First-principles data

Task: estimate the r2SCAN result for YPaO4 (space group I41/amd).
Answer: r2SCAN electronic dielectric constant 5.01

Q: What does r2SCAN give for Rb2CuTaS4 (space group Fddd)?
A: The r2SCAN electronic dielectric constant is 4.02.

Task: estimate the r2SCAN result for ordered Na0.2Li0.8F (space group I4/mmm).
Answer: r2SCAN electronic dielectric constant 1.94

Q: What does r2SCAN give for lead zinc tungstate (space group R3)?
A: The r2SCAN electronic dielectric constant is 5.92.

Task: estimate the r2SCAN result for barium metaantimonate (space group P-31m).
Answer: r2SCAN electronic dielectric constant 3.24

Task: estimate the r2SCAN result for monazite-type anhydrous calcium sulfate (space group P21/c).
Answer: r2SCAN electronic dielectric constant 2.70
In the lab, CaSO4 (anhydrite, Cmcm) shows an electronic permittivity of 2.5 (polycrystal, optical frequencies).

Q: What does r2SCAN give for Ba2NbO3N (space group Cmcm)?
A: The r2SCAN electronic dielectric constant is 5.92.

Q: What does r2SCAN give for Pb3Zn3V2TeO14 (space group P321)?
A: The r2SCAN electronic dielectric constant is 4.24.

Task: estimate the r2SCAN result for Lu2MoO4(SeO3)2 (space group P-1).
Answer: r2SCAN electronic dielectric constant 4.00

Task: estimate the r2SCAN result for AlPO4 (space group I-4).
Answer: r2SCAN electronic dielectric constant 2.09
Experimentally, AlPO4 (P3221) has an electronic permittivity of 2.35 (along c, optical value quoted from Weber's handbook).

Task: estimate the r2SCAN result for NaCl-type rubidium iodide.
Answer: r2SCAN electronic dielectric constant 2.70
Experimentally, it has an electronic permittivity of 2.63 (NaCl type).

Q: What does r2SCAN give for IrSeBr (space group Pnma)?
A: The r2SCAN electronic dielectric constant is 13.35.

Task: estimate the r2SCAN result for ordered ZnTe0.6S0.4 (space group I-4m2).
Answer: r2SCAN electronic dielectric constant 7.00

Task: estimate the r2SCAN result for disodium metasilicate (space group Cmc21).
Answer: r2SCAN electronic dielectric constant 2.32

Task: estimate the r2SCAN result for lithium tetrahydridoberyllate (space group I41/a).
Answer: r2SCAN electronic dielectric constant 2.67